Calculated properties

WC run on SnAg3Au3In5 (P3m1) (remark: doubtful: it includes the strain energy of another functional's geometry) finished: formation energy per atom = -0.03 eV per atom
DFT (LDA) run on AuAgV4S8 (Cm, #8), at 4.5 GPa finished: calculated energy band gap = 0.00 eV
PET-MAD-S 1.6 (machine-learned potential) run on RhRuZrMg (P-43m, #215) finished: transverse sound velocity v_t of the polycrystalline aggregate = 2.972 km s⁻¹, Θ_D (elastic) = 389.9 K
PET-OMat-S+D3(BJ) (machine-learned potential) run on C14H6Br2O2 (P-1), at 6 GPa finished: atomic volume = 9.3 A^3/atom [experiment: C14H6Br2O2 (P-1) at ambient pressure: volume = 11.91 Å³/atom (100 K, diffraction)]
PET-MAD-S 1.6 (machine-learned potential) run on CaSiCl6 (R-3, #148) finished: G_VRH = 17.28 GPa, modulus of elasticity (Hill average) = 43.10 GPa, elastic tensor component C11 = 48.85 GPa, elastic tensor component C12 = 10.60 GPa, elastic tensor component C13 = 20.36 GPa, elastic tensor component C33 = 59.06 GPa
hybrid DFT (HSE06) run on Ti2GeN (P63/mmc, #194) finished: calculated energy band gap = 0.00 eV
DFT (r2SCAN) run on VGe2 (P6222), +2% biaxial strain in the (0001) plane finished: lattice strain perpendicular to the (0001) planes = -0.712 %
r2SCAN+D3(BJ) run on SiCl4 (I-43m, #217), at 2 GPa finished: atomic volume = 27.0 A^3/atom
M06-SX run on AlGa6Li (P4/mmm, #123), at 10 GPa finished: DOS within ~0.2 eV of E_F = 0.254 states/eV per atom
PET-MAD-S 1.6 (machine-learned potential) run on AlB4N5 (I-4), -3% uniaxial strain along [001] finished: energy relative to the unstrained structure = 9.793 meV atom⁻¹, uniaxial stress (tension positive) = -15.52 GPa
PET-OMAD-S (machine-learned potential) run on PdTe (F-43m) finished: atomic volume = 26.6 A^3/atom [experiment: PdTe (P63/mmc): volume = 21.17 Å³/atom (diffraction)]
DFT (r2SCAN) run on Mn3CoNi4 (P4/mmm), -1.5% biaxial strain in the (001) plane finished: DOS within ~0.2 eV of E_F = 0.519 states/eV per atom, spin polarisation near the Fermi level = -42.14 %, maximum local spin moment = 3.512 μB
DFT (PBEsol) run on LuSrF5 (C2/c, #15) finished: formation energy per atom = -4.03 eV per atom
MACE-MPA-0 (machine-learned potential) run on Pd3Rh2Fe2 (R3m, #160) finished: atomic volume = 14.3 A^3/atom
hybrid DFT (HSE06) run on Rh3CaGe2 (P6/mmm, #191), -3% uniaxial strain along [0001] finished: uniaxial stress (tension positive) = -5.841 GPa
DFT (r2SCAN) run on Ti2V2C3N (R-3m) finished: compression modulus = 300 GPa
HSEsol run on Ru4Nb4CN3 (P-1, #2) (remark: doubtful: it includes the strain energy of another functional's geometry) finished: E − E(I4mm ordering) = -6.723 meV atom⁻¹
BEEF-vdW run on AgRh5 (Cmmm, #65) finished: formation energy per atom = 0.18 eV per atom
hybrid DFT (HSE06) run on Mg3BeTe4 (P-4m2, #115) finished: calculated energy band gap = 3.17 eV
BEEF-vdW run on HgI (I4/mmm, #139), at 1 GPa finished: atomic volume = 37.8 A^3/atom [experiment: HgI (I4/mmm) at ambient pressure: volume = 34.92 Å³/atom (150 K, diffraction)]
PET-OMAD-S (machine-learned potential) run on Ag2Zn2Pt (Cm, #8) finished: atomic volume = 15.0 A^3/atom
rev-vdW-DF2+U+SOC run on AmOBr, sheet finished: conduction band minimum below the vacuum level = 4.27 eV
DFT (LDA) run on PtHfSe2Te2 (C2/m, #12) finished: DOS within ~0.2 eV of E_F = 0.308 states/eV per atom
DFT (PBEsol) run on Cd2Pd4Mg3 (P-3m1, #164) finished: atomic volume = 16.4 A^3/atom